Benchmark for Er3Ga5O12 garnet

### Density
| source | value | notes |
|---|---|---|
| HSE06+D3 | 7.77 g/cm³ | calculated |
| r2SCAN meta-GGA | 7.62 g/cm³ | calculated |
| lab | 7.49 g/cm³ | garnet |

### Volume
| source | value | notes |
|---|---|---|
| r2SCAN meta-GGA | 11.36 Å³/atom | calculated |
| HSE06+D3 | 11.13 Å³/atom | calculated |
| lab | 11.50 Å³/atom | diffraction |